First-principles data

r²SCAN+U predicts that cerium orthophosphate in Cmcm has a formation enthalpy of -3.35 eV per atom. In the lab, CePO4 (monazite, P21/c) shows a formation enthalpy of -464.6 kcal/mol, or -3.358 eV/atom.
HSEsol gives RhSbSe in P213 a formation enthalpy of -0.82 eV per atom.
r²SCAN+rVV10 gives BiCaI3 in C2/m a formation enthalpy of -1.22 eV per atom.
DFT-PBE predicts that NiCoGeO4 in Imma has a calculated min. direct gap of 0.28 eV.
DFT (r2SCAN) predicts that FeMgO3 in R3 has a magnetic moment per atom of 0.20 Bohr magnetons per atom.
DFT (r2SCAN) gives Mn2YAs2 in I4/mmm a density ρ of 6.09 g cm⁻³, an energy relative to competing phases of 164 meV per atom, an E_coh of 4.04 eV per atom and a density of states at the Fermi level of 0.42 per eV per atom.
r²SCAN+rVV10 predicts that Cs3Ge5H in P63/mmc has a formation enthalpy of -0.12 eV per atom.
HSE06 (with PBE's spin-orbit coupling added) predicts that NbI3Br in P21/c (gap: HSE06, wavelength: 589, thickness: 500) has a calculated difference between the minimum direct and fundamental band gaps including spin–orbit coupling of 0.15 eV.
hybrid DFT (HSE06) gives manganese orthoborate in Cc a calculated band gap E_g of 4.02 eV.
PET-MAD gives OsBa3ON4 (112) in I4/mcm a MLIP molecular adsorption energy of H2O (MLIP-relaxed structures) of -1.27 eV and a dissociative adsorption energy of H2O with fragments on neighboring sites, relaxed and evaluated with a machine-learned potential of -1.69 eV.
DFT (r2SCAN) predicts that IrCeGe in Pnma has an absolute DOS spin polarization at E_F of 51 %.
hybrid DFT (HSE06) predicts that CuTiRbAs2 in I-4m2 has a calculated min. direct gap of 1.64 eV.
DFT (r2SCAN) gives SrLaAu2Si2 in P-6m2 (no spin) a formation enthalpy of -0.82 eV per atom.
DFT (r2SCAN) predicts that nickel(IV) oxide in Pnnm has a formation enthalpy of -0.86 eV per atom.
DFT-PBE predicts that Au3Ho in P63/mmc (remark: 4f moments left out) has a magnetic moment per atom of 0.00 Bohr magnetons per atom.
r²SCAN+rVV10 gives CsVTe2 in P4222 a magnetic moment per atom of 0.50 Bohr magnetons per atom.
DFT-PBE predicts that MoYSbO6 in P21 has a density ρ of 4.23 g cm⁻³, an energy relative to competing phases of 66 meV per atom and an E_coh of 5.82 eV per atom.
hybrid DFT (HSE06) gives HgCs2O2 in I4/mmm a calculated band gap E_g of 3.56 eV.
r²SCAN+U gives WMnCl5 in P-6 a density ρ of 3.18 g cm⁻³.
DFT (r2SCAN) predicts that IrFeCa2O6 in C2/m has a maximum local magnetic moment of 3.75 μ_B, a magnetic polarization J of 0.00 T, an absolute DOS spin polarization at E_F of 0.0 % and a magnetic energy difference ΔE = E_other − E_FM (lowest-energy other order) of -29 meV per magnetic atom.
r²SCAN+rVV10 gives Cu4CsSb2 in R-3m a density ρ of 6.81 g cm⁻³, an energy relative to competing phases of 34 meV per atom, an E_coh of 3.43 eV per atom and a density of states at the Fermi level of 0.24 per eV per atom.
hybrid DFT (HSE06) gives lead selenohypodiphosphate in P-31c a calculated min. direct gap of 1.61 eV.
DFT (r2SCAN) gives PbHf2B in P63/mmc a magnetic moment per atom of 0.00 Bohr magnetons per atom.
DFT (r2SCAN) gives Fe2SiO4 in Pnma an atomic volume of 10.8 Å^3/atom. In experiments on it, the volume is 10.97 Å³/atom (293 K, diffraction).
r²SCAN+rVV10 gives K2ZnF4 in I4/mmm an atomic volume of 15.0 Å^3/atom. Experimentally, it has a volume of 15.42 Å³/atom (diffraction).
DFT-PBEsol gives Nb5K3O10 in Amm2 a calculated band gap E_g of 0.00 eV.
DFT-PBEsol predicts that alpha-molybdic oxide (compare: structure) has an E_g (PBEsol) of 1.72 eV. In the lab, MoO3 (Pnma) shows a band gap of 3.2 eV (orthorhombic alpha-MoO3).
the Hubbard-I limit (on PBEsol, with multiplets scaled to measurement) predicts that HgPt4Gd in F-43m has a valence state of the f-block ion (Hubbard-I limit) of 3 and a valence-band-to-f charge-transfer energy in the Hubbard-I approximation of 5.2 eV.
r²SCAN+rVV10 predicts that AcYCl6 in P-6 has a magnetic moment per atom of 0.00 Bohr magnetons per atom.
r²SCAN+U predicts that Cs4K3NiO2(O2)3 in P-1 has an atomic volume of 21.9 Å^3/atom.
DFT (r2SCAN) gives Pd2Fe in P-3m1 an atomic volume of 14.2 Å^3/atom.
r²SCAN+U gives Cr7Fe3O16 in P1 a maximum local magnetic moment of 3.94 μ_B, a magnetic polarization J of 0.18 T and a magnetic energy difference ΔE = E_other − E_FM (lowest-energy other order) of -63 meV per magnetic atom.